Q: What does optB88-vdW give for rock-salt sodium bromide?
A: The volume is 26.3 Å³ per atom.
When it is measured, the volume is 26.64 Å³/atom (diffraction).